First-principles data

Formula	Space group	Case	lab value	Functional	Remark	Result
Pt2Sn	P63/mmc	at 10 GPa	-	PBEsol	-	volume per atom 16.1 Å3/atom
Pb₃ZrTi₂O₉	No. 35	under 7.5 GPa pressure	-	HSE06	-	calculated energy band gap 3.36 eV
SnZrO3	R3m	+0.5% biaxial strain in the (0001) plane	-	r²SCAN	-	E_strain 0.652 meV atom⁻¹; average in-plane normal stress (+ tensile, − compressive) 1.406 GPa
Cd₄Se₂STe	No. 25	under uniaxial strain of +1.5% in the [100] direction	-	HSE06@PBE	-	calculated direct gap Eg,dir 1.160 eV
TaNb3P4	Pmmm	-	-	WC	-	DOS near EF (about ±0.2 eV) 0.693 states/eV per atom
Mn₂CuAuIn₈	No. 89	under uniaxial strain of +1% in the [110] direction	-	PET-OMat-S (machine-learned potential)	-	volume per atom 20.8 Å3/atom
PdFe	Pm-3m	-	Fe0.5Pd0.5 (alloy, Fm-3m): saturation moment per atom = 1.586 μB	WC	not the ground state	net spin moment 1.70 Bohr magnetons per atom
SiGe₇	No. 8	-	-	GFN1-xTB (tight binding)	-	volume per atom 24.0 Å3/atom
ZrPtSi	No. 62	[001], [010] shear strain component = +1.8%	-	r²SCAN	-	E_strain 1.956 meV atom⁻¹; stress in shear 2.130 GPa
PbC	No. 166	-	-	SCAN	-	DOS near EF (about ±0.2 eV) 0.327 states/eV per atom; mean carrier speed at the Fermi energy 7.991 10⁵ m/s
TiOsAs	No. 157	using the TiOsP cell parameters	-	PBEsol	-	DOS near EF (about ±0.2 eV) 0.691 states/eV per atom
NbRe₃S₄Se₄	No. 6	-	-	r²SCAN	-	DOS near EF (about ±0.4 eV) 0.195 states/eV per atom
Ti₂RuCu	No. 11	-	-	PET-OMat-S (machine-learned potential)	-	shear modulus (VRH average) 52.26 GPa; Hill Young's modulus EH 138.6 GPa
SnOS	No. 129	-	-	r²SCAN	-	calculated energy band gap 0.00 eV
YMnCo	No. 74	(001) plane strained biaxially by +2%, remaining dimensions unchanged	-	PBEsol	-	average nearest-neighbor distance ⟨dNN⟩ 2.652 angstrom; shortest Co–neighbor distance in the first coordination shell 2.533 angstrom; longest Co–neighbour distance in the first coordination sphere 3.038 angstrom
WMoSe₄	No. 51	-	-	GFN1-xTB (tight binding)	doubtful: it relaxed to a cell whose proportions differ from the given one's by over 8%	volume per atom 19.3 Å3/atom